[DFT-PBEsol] hexagonal scandium monoselenide (P-6m2, #187): density of states within about 0.2 eV of the Fermi level = 1.363 states/eV per atom, mean Fermi velocity = 2.311 10⁵ m/s, shear modulus (Hill average) = 59.07 GPa, Young's modulus (Hill average) = 145.4 GPa, elastic constant C11 = 140.7 GPa, elastic constant C12 = 55.01 GPa
[WC] rhombohedral AgNaSn2I6 (R3, #146) (remark: without LO-TO splitting): highest zone-center phonon frequency = 155 cm-1
[HSE12] hexagonal magnesium nitride (P63/mmc, #194), (0001) in-plane biaxial strain of -0.75%: volume = 12.2 Å³/atom
[DFT-r2SCAN] NbRu2Ni (P4/mmm): lowest optical phonon at the zone centre (negative if imaginary) = 159.0 cm⁻¹
[rVV10] PtNiS4 (C2/m): volume = 17.7 Å³/atom
[DFT-r2SCAN] rhombohedral CsNa2BiBr6 (R3, #146) (remark: without LO-TO splitting): highest zone-center phonon frequency = 168 cm-1
[DFT-PBEsol] α-VIr: density of states within about 0.2 eV of the Fermi level = 0.669 states/eV per atom, mean Fermi velocity = 2.810 10⁵ m/s
[optB86b-vdW] tetragonal Zn2SnGeAs4 (I-4, #82) (remark: doubtful: it includes the strain energy of another functional's geometry): formation energy = -0.13 eV/atom
[MACE-MPA-0 (machine-learned potential)] tetragonal MgNi2Al (P4/mmm, #123), [110] axis strained uniaxially by +2.25% (remark: without LO-TO splitting): highest zone-center phonon frequency = 303 cm-1
[DFT-PBEsol] cubic NiSn (P213, #198): volume = 15.9 Å³/atom; vs measured: NiSn (P63/mmc): volume = 18.18 Å³/atom (diffraction)
[TASK] monoclinic Tl2TeSeO6F2 (Pm, #6): calculated band gap = 2.12 eV
[DFT-PBEsol] Mg3Zn2O5 (C2/m) (remark: without LO-TO splitting): highest zone-center phonon frequency = 548 cm-1
[rSCAN] trigonal LaCaSi4 (P-3m1, #164), using the SrCaSi4 cell parameters: density of states within about 0.2 eV of the Fermi level = 0.332 states/eV per atom
[HSE06+BSE] orthorhombic SnSiO4 (P2221, #17): binding energy of the lowest direct exciton = 1.852 eV, energy of the lowest bright exciton = 2.912 eV, refractive index at 589 nm with excitons = 1.696
[rVV10] Ti3S5Se (R3): formation energy = -1.38 eV/atom
[DFT-PBEsol] trigonal HfTa4NbC6 (P3m1, #156): bulk modulus = 324 GPa
[PET-OMat-S (machine-learned potential)] triclinic Au2InSn7 (P1, #1): volume = 26.3 Å³/atom
[DFT-r2SCAN] rhombohedral InGaY2N4 (R3m, #160), [11-20] axis strained uniaxially by +3.6% (remark: doubtful): mean electronic relative permittivity = 6.931, long-wavelength refractive index (mean over directions) = 2.633
[DFT (LDA)] BaAuSiGe2 (I4mm): volume = 20.8 Å³/atom
[DFT-r2SCAN] orthorhombic BaSr3SbBr5 (Imm2, #44): volume = 37.7 Å³/atom
[DFT-r2SCAN] rhombohedral Zn5S4Se (R3m, #160): lowest optical phonon at the zone centre (negative if imaginary) = 44.48 cm⁻¹
[DFT-PBEsol] trigonal Cd2Hg4STe5 (P3m1, #156), [1-100] axis strained uniaxially by +1.5%: lowest optical phonon at the zone centre (negative if imaginary) = 14.75 cm⁻¹
[PBEsol+DMFT] hexagonal TaVB4 (P6/mmm, #191): largest lasting moment of a d shell in the paramagnet = 0.232 μB, largest instantaneous moment of a d shell = 1.796 μB, mass enhancement of the quasiparticles = 1.177
[WC] tetragonal PtZnAu2 (I4/mmm, #139): density of states within about 0.4 eV of the Fermi level = 0.315 states/eV per atom
[r²SCAN+D3(BJ)] trigonal ZrTiS4 (P-3m1, #164), (0001) in-plane biaxial strain of -0.75%: energy relative to the unstrained cell = 1.477 meV/atom, mean in-plane stress, positive in tension = -1.346 GPa
[HISS] rhombohedral CuNiGe4 (R-3m, #166) (remark: doubtful: it relaxed to a cell whose proportions differ from the given one's by over 8%): calculated band gap = 0.00 eV
[DFT-r2SCAN] rhombohedral Pb3Sn2Se2Te3 (R3m, #160): lowest optical phonon at the zone centre (negative if imaginary) = -31.00 cm⁻¹
[DFT-HSE06] orthorhombic BaSrPdAg (Amm2, #38), (001) in-plane biaxial strain of -1%: calculated band gap = 0.00 eV
[DFT-HSE06] Ti4NiAl (I422) (remark: without LO-TO splitting): highest zone-center phonon frequency = 450 cm-1
[DFT-r2SCAN] monoclinic CsRbOsO2F4 (Cm, #8), +3% (001) biaxial strain, out-of-plane dimension fixed (remark: without LO-TO splitting): highest zone-center phonon frequency = 947 cm-1
[DFT (LDA)] monoclinic Sn5GeSi3C (Cm, #8), (001) in-plane biaxial strain of -1.5%: volume = 23.2 Å³/atom
[HSE06+D3] monoclinic methane (C2/c, #15), P = 6 GPa: lowest optical phonon at the zone centre (negative if imaginary) = 131.8 cm⁻¹